First-principles data

DFT (r2SCAN) predicts that VNbC<sub>2</sub> (P-6m2, #187) (constrained to the TaNbC<sub>2</sub> lattice) (remark: without LO-TO splitting) has a highest zone-center phonon frequency of 648 cm⁻¹.

PET-OMAD-S (machine-learned potential) gives Ni<sub>3</sub>In<sub>2</sub>Se<sub>2</sub> shandite (remark: without LO-TO splitting) a highest zone-center phonon frequency of 334 cm⁻¹.

DFT (r2SCAN) predicts that Ba<sub>2</sub>NF (R-3m, #166) (+1.6% equibiaxial strain in (0001)) (remark: without LO-TO splitting) has a highest zone-center phonon frequency of 375 cm⁻¹.

hybrid DFT (HSE06) gives Zr4InGa (C2/m) (remark: without LO-TO splitting) a highest zone-center phonon frequency of 221 cm⁻¹.

vdW-DF-cx gives SrV<sub>2</sub>PdSe<sub>8</sub> (P-3, #147) (remark: without LO-TO splitting) a highest zone-center phonon frequency of 379 cm⁻¹.

Stillinger-Weber (force field) gives ordered ZnSe<sub>0.25</sub>S<sub>0.5</sub>Te<sub>0.25</sub> (Cm, #8) (remark: without LO-TO splitting) a highest zone-center phonon frequency of 431 cm⁻¹.

PET-MAD-S 1.6 (machine-learned potential) predicts that zinc telluride (P6<sub>4</sub>22, #181) (+2.25% axial strain in the [0001] direction) (remark: without LO-TO splitting) has a highest zone-center phonon frequency of 187 cm⁻¹. In experiments on unstrained ZnTe (zinc blende, F-43m), the highest zone-centre phonon is 177 cm⁻¹ (single crystal, 300 K, off-resonance Raman).

DFT (r2SCAN) predicts that ordered In<sub>0.25</sub>Al<sub>0.75</sub>Sb<sub>0.5</sub>As<sub>0.5</sub> (R3m, #160) (constrained to the InGa<sub>3</sub>Sb<sub>2</sub>As<sub>2</sub> lattice) (remark: without LO-TO splitting) has a highest zone-center phonon frequency of 372 cm⁻¹.

DFT (r2SCAN) predicts that Ag<sub>2</sub>ScBO<sub>4</sub> (I-4, #82) (remark: without LO-TO splitting) has a highest zone-center phonon frequency of 861 cm⁻¹.

r²SCAN+D3(BJ) gives strontium metavanadate (C2/m, #12) (remark: without LO-TO splitting) a highest zone-center phonon frequency of 927 cm⁻¹.

DFT (r2SCAN) gives MgNi<sub>2</sub>Ga (P4/mmm, #123) (remark: without LO-TO splitting) a highest zone-center phonon frequency of 352 cm⁻¹.

DFT-PBEsol gives Sc<sub>4</sub>AsSb<sub>2</sub>Bi (P2/m, #10) (-1.2% equibiaxial strain in (001)) (remark: without LO-TO splitting) a highest zone-center phonon frequency of 263 cm⁻¹.

DFT (r2SCAN) predicts that ordered BaMgSe<sub>0.5</sub>S<sub>1.5</sub> (Pmm2, #25) (+2% axial strain in the [001] direction) (remark: without LO-TO splitting) has a highest zone-center phonon frequency of 340 cm⁻¹.

HSE06+D3(BJ) predicts that romarchite (tin(II) oxide) (-3% [110] uniaxial strain, lateral dimensions fixed) (remark: without LO-TO splitting) has a highest zone-center phonon frequency of 551 cm⁻¹.

DFT (r2SCAN) predicts that Ga<sub>4</sub>CO<sub>4</sub> (I-4, #82) (remark: without LO-TO splitting) has a highest zone-center phonon frequency of 777 cm⁻¹.

EAM (force field) predicts that TiAg (Pmma, #51) (-1.2% equibiaxial strain in (010)) (remark: without LO-TO splitting) has a highest zone-center phonon frequency of 255 cm⁻¹.

hybrid DFT (HSE06) predicts that ZrTaC (R3m) (remark: without LO-TO splitting) has a highest zone-center phonon frequency of 655 cm⁻¹.

DFT (r2SCAN) predicts that Sc<sub>2</sub>OSeF<sub>2</sub> (R-3m, #166) (remark: without LO-TO splitting) has a highest zone-center phonon frequency of 620 cm⁻¹.

MACE-MPA-0 (machine-learned potential) predicts that ordered Ba<sub>0.5</sub>Sr<sub>0.5</sub>Si<sub>2</sub> (F-43m, #216) (remark: without LO-TO splitting) has a highest zone-center phonon frequency of 332 cm⁻¹.

MACE-MPA-0+D3(BJ) (machine-learned potential) predicts that BaCd2Pb3S6 (C2/m) (remark: without LO-TO splitting) has a highest zone-center phonon frequency of 255 cm⁻¹.

hybrid DFT (HSE06) gives Zr<sub>4</sub>W (I4/m, #87) (remark: without LO-TO splitting) a highest zone-center phonon frequency of 201 cm⁻¹.

PET-MAD-S 1.6 (machine-learned potential) gives V<sub>2</sub>In (I4/mmm, #139) (-3% biaxial (001) strain at constant perpendicular cell length) (remark: without LO-TO splitting) a highest zone-center phonon frequency of 371 cm⁻¹.

PET-OMat-S (machine-learned potential) gives TiCoPtGa (I-4m2, #119) (under an applied pressure of 4 GPa) (remark: without LO-TO splitting) a highest zone-center phonon frequency of 276 cm⁻¹.

HISS predicts that VAg (P4/nmm, #129) (remark: without LO-TO splitting) has a highest zone-center phonon frequency of 334 cm⁻¹.

DFT (r2SCAN) gives ScAsO4 (Cmmm) (remark: without LO-TO splitting) a highest zone-center phonon frequency of 809 cm⁻¹.

SevenNet-0 (machine-learned potential) predicts that Hf<sub>3</sub>Si<sub>4</sub>C<sub>7</sub> (R3m, #160) (remark: without LO-TO splitting) has a highest zone-center phonon frequency of 835 cm⁻¹.

DFT (r2SCAN) gives CrB-type yttrium monosilicide (remark: without LO-TO splitting) a highest zone-center phonon frequency of 337 cm⁻¹.

DFT-PBEsol predicts that ZrRu<sub>6</sub>Si<sub>4</sub> (P-6m2, #187) (remark: without LO-TO splitting) has a highest zone-center phonon frequency of 426 cm⁻¹.

DFT-PBEsol gives RuNi7 (Fm-3m) (remark: without LO-TO splitting) a highest zone-center phonon frequency of 306 cm⁻¹.

PET-OMat-S (machine-learned potential) gives Nb<sub>5</sub>Hf (C2/m, #12) (remark: without LO-TO splitting) a highest zone-center phonon frequency of 190 cm⁻¹.

DFT-PBEsol gives RuCu<sub>3</sub>Al<sub>4</sub> (P4/mmm, #123) (remark: without LO-TO splitting) a highest zone-center phonon frequency of 415 cm⁻¹.

hybrid DFT (HSE06) predicts that ZnSc<sub>2</sub>Hf (P4/mmm, #123) (remark: without LO-TO splitting) has a highest zone-center phonon frequency of 193 cm⁻¹.